Calculated properties

MEAM (force field) predicts that hcp Ni [P63/mmc] (-2% biaxial strain in the (10-10) plane) has a volume per atom of 10.7 A^3/atom. Measurements on unstrained Ni (Fm-3m) find a volume of 10.94 Å³/atom (diffraction).

GGA-PBEsol gives rhombohedral cadmium metastannate (CdSnO<sub>3</sub>) [R-3c, no. 167] ((0001) biaxial strain, ε = +1%) a volume per atom of 12.5 A^3/atom.

GGA-PBEsol predicts that orthorhombic Ca<sub>2</sub>Hf<sub>2</sub>S<sub>3</sub>O<sub>3</sub> [Fmm2, no. 42] has a volume per atom of 17.4 A^3/atom.

GGA-PBEsol predicts that tetragonal CsNaMnCl<sub>4</sub>Br<sub>2</sub> [I-4m2, no. 119] has a volume per atom of 27.3 A^3/atom.

DFT-LDA gives orthorhombic NbFeIrNi [Pmmm, no. 47] (magnetic configuration: parallel) a volume per atom of 12.7 A^3/atom.

SCAN+rVV10 predicts that tetragonal YMnCuP<sub>2</sub> [I-4m2, no. 119] (remark: not the ground state; doubtful: it relaxed to a cell whose proportions differ from the given one's by over 8%) has a volume per atom of 15.6 A^3/atom.

PET-OMat-S (machine-learned potential) gives tetragonal LuVNO [P4/mmm, no. 123] a volume per atom of 12.1 A^3/atom.

GGA-PBEsol predicts that monoclinic Ag<sub>6</sub>Ge<sub>2</sub>O<sub>7</sub> [P2<sub>1</sub>, no. 4] (ε_[001] = +2%, uniaxial) has a volume per atom of 14.3 A^3/atom. In the lab, unstrained Ag6Ge2O7 (P21) shows a volume of 14.50 Å³/atom (diffraction).

r2SCAN+D3(BJ) gives 2H-niobium(IV) selenide [P6<sub>3</sub>/mmc, no. 194] a volume per atom of 22.3 A^3/atom. Measurements on it find a volume of 21.44 Å³/atom (diffraction).

r²SCAN predicts that orthorhombic La<sub>2</sub>CoIr<sub>3</sub>B<sub>4</sub>C<sub>2</sub> [C222, no. 21] has a volume per atom of 12.8 A^3/atom.

HSE12 predicts that BaAgCuBi2 [P4/nmm] has a volume per atom of 27.4 A^3/atom.

PET-OMat-S (machine-learned potential) gives MnCo2Ge [Fm-3m] a volume per atom of 11.8 A^3/atom.